First-principles data

| Formula | Space group | System | Method | Remark | Result | lab value |
|---|---|---|---|---|---|---|
| In₃B₃P₅As | P3m1 | Ga substitutional on B (next to 3 As and 1 P), site fraction 1/9 | r2SCAN | - | lattice constant a 3.725 Å; lattice constant c 19.12 Å; mean distance from the doped site to its 4 nearest neighbours 2.439 Å; change in volume per atom 2.896 % | - |
| BaCaZnBi₂(100) surface | Cmc2₁ | film thickness 4.8 Å | LDA | - | ionization potential 3.11 eV | - |
| Lu₂TiO₅(001) surface | Cmcm | film thickness 15.4 Å | HSE03 | - | calculated smallest direct gap 4.289 eV | - |
| IrSi | P21/c | (100) surface, 8.4 Å film | HSE06 | - | work function 5.07 eV | IrSi (Pnma): work function = 5.08 eV (photoemission in UHV) |
| MgTi2O4 | Fd-3m | Mn substituting for Ti, 6.25% Mn | PBEsol | - | net spin moment of the cell 3.392 μB; largest spin moment on one atom 4.015 μB | - |
| CaPt₄P₂ | P4₂/mnm | neutral P monovacancy, 28-site supercell | LAK | - | density of states within about 0.4 eV of the Fermi level 0.417 states/eV per atom | - |
| Ni₃Sb(111) surface | Pm3̄m | film thickness 6.4 Å | PBEsol | - | surface energy 1.36 J/m² | - |
| Ca₆AuAg(100) surface | I4/mmm | film thickness 7.8 Å | HSE06 | doubtful | density of states within about 0.2 eV of the Fermi level 0.816 states/eV per atom | - |